- Mo3C2P [R32]: GGA-PBE mean density of states in a window of roughly ±0.2 eV centred on E_F 0.292 states/eV per atom
- IrTi₃Si₄ [Pm]: GGA-PBEsol unit cell dimension a 4.897 Å, cell parameter along the b axis 3.762 Å, lattice constant c 6.138 Å, mass density 6.584 g/cm³, mean distance to the closest neighbouring atom 2.472 Å, angle β between the conventional lattice vectors a and c 91.58 °
- TiZrHfN₃ [P3m1]: GGA-PBEsol unit cell dimension a 3.138 Å, lattice constant c 7.632 Å, mass density 9.176 g/cm³, mean distance to the closest neighbouring atom 2.190 Å
- ordered AlAs₀.₅Sb₀.₅ [R3m]: GGA-PBE (remark: without LO-TO splitting) highest-frequency Γ mode without LO–TO splitting 345 cm-1
- PbTl₂O₃ [Cmcm]: MACE-MPA-0 (machine-learned potential) (remark: without LO-TO splitting) highest-frequency Γ mode without LO–TO splitting 529 cm-1
- 3R-MoSe₂ [R3m], -0.75% biaxial strain in the (0001) plane: rev-vdW-DF2 (remark: without LO-TO splitting) highest-frequency Γ mode without LO–TO splitting 340 cm-1 [experiment: MoSe2 (2H, P63/mmc): highest zone-centre phonon 353 cm⁻¹ (few layers, film, 2 layers, 300 K, confocal Raman)]
- ZrTiN2Br2 [Pmm2]: PBE+D3(BJ) lowest zone-center optical phonon frequency (negative if imaginary) 51.89 cm-1
- PbPdO2 [Imma]: GGA-PBEsol unit cell dimension a 5.446 Å, cell parameter along the b axis 9.470 Å, lattice constant c 4.627 Å, mass density 9.620 g/cm³, mean distance to the closest neighbouring atom 2.108 Å [experiment: a = 5.463, b = 9.46, c = 4.66 Å (diffraction, on the paper's own axes)]
- cubic perovskite CdCsF₃ [Pm3̄m], -2.4% biaxial strain in the (001) plane: HSE computed direct band gap 6.905 eV
- InAuSe₂ [P3m1]: MACE-MPA-0 (machine-learned potential) second-order elastic constant C44 0.66 GPa
- ordered TiS₁.₅Se₀.₅ [P3̄m1]: PBE+D3(BJ) formation energy from the elements -1.3 eV atom⁻¹
- SiO2 [Pna21], -1.5% biaxial strain in the (001) plane: SCAN (remark: doubtful) hole conductivity effective mass (directional harmonic mean) 3.810 m₀
- K₃Sb₂Cl₉ [P321], +1.5% biaxial strain in the (0001) plane: optB88-vdW hole conductivity effective mass (directional harmonic mean) 0.842 m₀
- InAlSe3 [C2/m], +1.5% uniaxial strain along [100]: HSE06@PBE computed band gap 0.8 eV
- β-Ge₃N₄: GGA-PBEsol ε_s 10 [experiment: Ge3N4 (phase not stated): static permittivity 6.5 (film)]
- NiPtMnCo₂Al₅ [Pm]: GGA-PBEsol mean density of states in a window of roughly ±0.2 eV centred on E_F 0.506 states/eV per atom, electron spin polarization in an energy window around E_F -8.67 %, largest atomic spin magnetic moment 1.182 μB
- Ga₃AlLi₄O₈ [P3̄m1]: GGA-PBE conduction-band effective mass 0.37 m₀
- TlInS2-II [R-3m]: GGA-PBEsol (remark: without LO-TO splitting) highest-frequency Γ mode without LO–TO splitting 269 cm-1
- PtPdGe₂ [P4mm], started as Pmm2: r²SCAN (remark: doubtful: it includes the strain energy of another functional's geometry) formation energy from the elements -0.4 eV atom⁻¹
- LuVSi2 [Cmmm]: GGA-PBE largest atomic spin magnetic moment 0.870 μB
- PdPt₃ [Cmmm]: PET-OMAD-S (machine-learned potential) cell volume per atom 15 A^3/atom
- Ni2Zn2SbAs [P4mm], -0.5% uniaxial strain along [001]: r²SCAN mean density of states in a window of roughly ±0.2 eV centred on E_F 0.388 states/eV per atom
- ScSi₂NbTe₈ [Cm]: GGA-PBEsol smallest first-neighbour distance of silicon 2.604 Å, distance from Si to its farthest first-shell neighbor 2.728 Å
- Y₂RuLi [Fm3̄m]: SevenNet-l3i5 (machine-learned potential) cell volume per atom 21 A^3/atom
- MgCd₅S₂Se₄ [P3m1]: PBE0@PBE computed band gap 2.4 eV
- CrAu₂F₆ [P4₂/mnm]: r²SCAN magnetic moment per atom 0.3 Bohr magnetons per atom
- WSiC2 [P3m1]: PET-MAD-S 1.6 (machine-learned potential) lowest zone-center optical phonon frequency (negative if imaginary) 167.4 cm-1
- InNaCs₂Cl₆ [P4/mmm], at 8 GPa: DFT-LDA computed band gap 2.4 eV [experiment: InNaCs2Cl6 (Fm-3m) at ambient pressure: optical gap 4.9 eV (powder, UV-vis absorption)]
- Pb₇SnS₂Se₆ [Pm]: rev-vdW-DF2 formation energy from the elements -0.6 eV atom⁻¹
- CuInH₂O₂ [P4̄m2], at 6 GPa: GGA-PBE cell volume per atom 10 A^3/atom
- ordered AlP₀.₇₅As₀.₂₅ [R3m]: GGA-PBEsol conduction-band effective mass 0.32 m₀
- Ru₆MgAs₂P₂ [Amm2]: PET-MAD-S 1.6 (machine-learned potential) shear modulus (VRH average) 77.70 GPa, VRH-averaged elastic modulus E 206.4 GPa, Poisson's ratio (Hill) 0.328, longitudinal sound velocity v_l (polycrystalline) 5.835 km/s, transverse wave speed c_T in a polycrystalline solid 2.952 km/s, elastic Debye temperature θ_D 406.2 K